Calculated properties

Crystal; Symmetry; System; expt.; Method; Result
Cl5Cs6I; P4/mmm, #123; -; -; r²SCAN+rVV10; "energy gain upon hole self-trapping 0.53 eV; self-trapped hole level depth 1.54 eV; hole polaron hopping barrier 0.05 eV"
strontium metatantalate (SrTa2O6); Pbcn, #60; -; SrTa2O6 (orthorhombic, Pnma): band gap = 4.4 eV; HSE06; "calculated E_g^dir 6.06 eV; mass density 7.45 g/cm³; signed distance to the hull of all other phases (positive above) 39 meV per atom"
Ta13O33; C2; -; -; r2SCAN; "maximum local magnetic moment 0.73 μ_B; saturation magnetisation μ_0M_s 0.00 T; lowest energy among non-FM spin configurations, referenced to FM -4 meV per magnetic atom"
(010)-oriented Au4Hf3Sn4 surface; Pmn21, #31; -; -; r2SCAN; work function φ 3.79 eV
Mn4N5Sc; Immm, #71; -; -; r2SCAN; magnetic moment per atom 0.00 μ_B/atom
AgAlCd2O4; I-42m, #121; -; -; r2SCAN; "elongation of the Wulff shape 1.08; equilibrium morphology flatness 1; dominant facet family's share of the equilibrium crystal shape (ECS) area 51 %; average surface energy γ_avg of the Wulff particle 1.01 J/m^2; E_f of a 5 nm nanoparticle -1.517 eV atom⁻¹; degree of sphericity of the equilibrium crystal habit 0.93"
Bi2NiPb; Pnma, #62; -; -; r2SCAN; B_0 28 GPa
Na2MgO2; Ibam; -; -; r2SCAN; "mass density 2.56 g/cm³; signed distance to the hull of all other phases (positive above) 75 meV per atom; cohesive energy of the solid 3.84 eV atom⁻¹"
LuO3Rh; R-3, #148; -; LuO3Rh (Pnma): formation enthalpy = -1180 kJ/mol (at 298 K, by a solid-electrolyte electrochemical cell); r2SCAN; enthalpy of formation -2.28 eV atom⁻¹
As4Cs4NiPt; Amm2, #38; -; -; HSE06; "calculated E_g^dir 1.71 eV; calculated band gap with SOC 1.46 eV"
(100)-oriented Mg2SSe surface; P-4m2, #115; -; -; r2SCAN; surface formation energy 0.60 J/m^2
Al6IrNi6Si2; R3m, #160; -; -; r2SCAN; "shear modulus μ 63 GPa; modulus of elasticity 169 GPa"
As34Co12K3Sn2; C2/m, #12; -; -; r2SCAN; "mass density 6.88 g/cm³; signed distance to the hull of all other phases (positive above) 33 meV per atom; cohesive energy of the solid 3.49 eV atom⁻¹; electronic DOS g(E_F) 0.21 per eV per atom"
barium lutetium tantalate (Ba2LuTaO6); I4/m, #87; -; -; r2SCAN; enthalpy of formation -3.49 eV atom⁻¹
S18Sc17Se18Sn; P1, #1; -; -; HSE06; calculated bandgap energy 0.83 eV
(201)-oriented HfN5Y4 surface; C2/m, #12; -; -; r2SCAN; surface formation energy 1.60 J/m^2
Ti6InGa; Pm-3; (211) surface; -; PBEsol; surface formation energy 2.00 J/m^2
AcHf2N4Nb; R-3m, #166; -; -; r2SCAN; magnetic moment per atom 0.00 μ_B/atom
SSe8; C2, #5; hydrogen interstitial defect (H_{i}); -; r²SCAN+rVV10, against HSE06's band edges; "donor transition level below the conduction band minimum 1.24 eV; acceptor level position above E_v 0.75 eV; ionisation energy of the defect's deepest level with respect to the closer band edge 0.75 eV"
(211)-oriented CsCl-type cobalt monosilicide surface; Pm-3m, #221; -; -; r2SCAN; surface formation energy 1.28 J/m^2
manganese(II) oxide (MnO); P63/mmc, #194; -; MnO (Fm-3m): volume = 10.98 Å³/atom (diffraction); r²SCAN+U; volume per atom 12.7 Å³ per atom
F4NaTl; P63mc, #186; -; -; G0W0 from r²SCAN; calculated G0W0 band gap 5.67 eV
Cs4Ge2PbSn; I-4, #82; -; -; HSE06; calculated bandgap energy 1.16 eV
S3SbSc; R-3, #148; neutral sulfur-site vacancy (V_{S}), S-rich conditions; -; r²SCAN+rVV10; E_f 2.63 eV